First-principles data

PBE+D3(BJ) gives neutral magnesium on the silicon site in trigonal MgAl2SiO6 [P-3m1, no. 164] (40-atom cell) (remark: doubtful: the moment doesn't fit the electron count, so bands are partly filled on this k-mesh) a net spin moment of the cell of 1.753 μB and a largest spin moment on one atom of 0.160 μB.
PW91 gives the (100) surface of PtCdPb [P4/nmm] (14.2 Å film) (remark: doubtful: the k-mesh, or the interpolation on it, may be too coarse) a density of states at the Fermi level of 0.480 states/eV per atom.
PET-OMat-S+D3(BJ) (machine-learned potential) predicts that monoclinic MoSeS [C2/m, no. 12] has a volume of 18.6 Å³ per atom.
When undoped Te (P3121) is measured, the band gap is 0.34 eV (crystalline Te). r²SCAN+rVV10 predicts that a neutral interstitial oxygen atom in trigonal Te (under +1% of biaxial strain in the (0001) plane, 27-atom cell) has a computed widest gap near the Fermi level of 0.220 eV and a computed gap between filled and empty levels of 0.220 eV.
PET-OMat-S+D3(BJ) (machine-learned potential) predicts that a neutral Bi vacancy (next to 2 Se and 4 Te) in BiSbSeTe2 [P1] (30-atom cell, from the pure elements) has a formation energy of 2.01 eV.
Measurements on ZrO2 (P42/nmc) find a band gap of 5.8 eV (tetragonal). HSE06 hybrid DFT predicts that t-ZrO2 has a computed band gap of 5.68 eV.
WC gives a vanadium-for-molybdenum substitution (site 2 of 2) in hexagonal MoN [P63/mmc, no. 194] (1 in 16) (remark: doubtful: it includes the strain energy of another functional's geometry) a substitution energy of -1.42 eV.
GGA-PBE predicts that the (100) surface plane of B27 TiSi (9.6 Å film) (remark: doubtful: it includes the strain energy of another functional's geometry) has a surface energy of 2.42 J/m².
As measured, NbN (phase not stated) has a work function of 3.92 eV. GGA-PBEsol predicts that the (11-20) surface of WC-type NbN [P-6m2] (4.4 Å film) has a work function of 3.88 eV.
rVV10 gives a 2D form of hexagonal BN [P-6m2, no. 187] (1 layer) an ionization potential of 5.84 eV.
Experimentally, PbBi4Te7 (P-3m1) has a = 4.423, c = 23.876 Å (trigonal, XRD). PBE+D3(BJ) gives kochkarite (PbBi4Te7) [P-3m1, no. 164] a lattice constant a of 4.416 Å and a lattice constant c of 23.87 Å.
DFT-LDA gives the (001) surface plane of monoclinic ZnWO4 (9.9 Å film) (remark: doubtful: it includes the strain energy of another functional's geometry) a surface energy of 1.51 J/m².
GGA-PBEsol gives the (11-20) surface plane of trigonal InGaN2 [P3m1, no. 156] (5.0 Å film) a mean distance to the nearest neighbour of 1.940 Å, a distance between the film's outermost nuclei of 3.614 Å and a shortest distance between two atoms of 1.848 Å.
r2SCAN meta-GGA gives rhombohedral BeGeAs2 [R3m, no. 160] a density of states within about 0.2 eV of the Fermi level of 0.027 states/eV per atom.
LAK predicts that rhombohedral InAlPAs [R3m, no. 160] has a computed band gap of 1.53 eV.
SCAN gives orthorhombic FeTe2 a density of states within about 0.4 eV of the Fermi level of 0.122 states/eV per atom.
DFT-LDA predicts that the (110) surface plane of tetragonal PtCoGeSi [P4mm, no. 99] (4.6 Å film) (remark: doubtful: it includes the strain energy of another functional's geometry) has a surface energy of 1.17 J/m².
r2SCAN meta-GGA predicts that an aluminum-for-lead substitution in trigonal PbSi5 [P3m1, no. 156] (1 in 4) has a lattice constant a of 3.950 Å, a lattice constant c of 9.908 Å, a mean distance from the doped site to its 4 nearest neighbours of 2.413 Å and a change in volume per atom of -2.469 %.
DFT-LDA gives rhombohedral Hf5SiN8 [R-3m, no. 166] (remark: doubtful: it includes the strain energy of another functional's geometry) a formation energy of -1.97 eV per atom.
Measurements on InAs (wurtzite, P63mc) find a band gap of 0.44 eV (nanostructure, 300 K, polarized photocurrent spectroscopy). HSE06 hybrid DFT predicts that the (10-10) surface plane of wurtzite InAs (11.3 Å film) has a computed smallest direct gap of 1.107 eV.
GGA-PBEsol gives the (010) surface plane of monoclinic NaOH [P21/m, no. 11] (5.1 Å film) an ionization potential of 4.23 eV.
GGA-PBEsol predicts that a neutral S vacancy (next to 1 Cu and 3 Zr) in LiCuZr4S8 [I-4m2] (28-atom cell) (remark: doubtful: the average over energy may be far from the value at the Fermi level itself, and can even change the other way) has a density of states within about 0.4 eV of the Fermi level of 0.447 states/eV per atom.
PBE+D3(BJ) gives a 2D form of tetradymite-type Sb2SeTe2 [R-3m, no. 166] (1 layer) an electron affinity of 4.21 eV.
GGA-PBE predicts that a 2D form of Al3GaTe2SeS (remark: doubtful) has an ionization potential of 5.67 eV.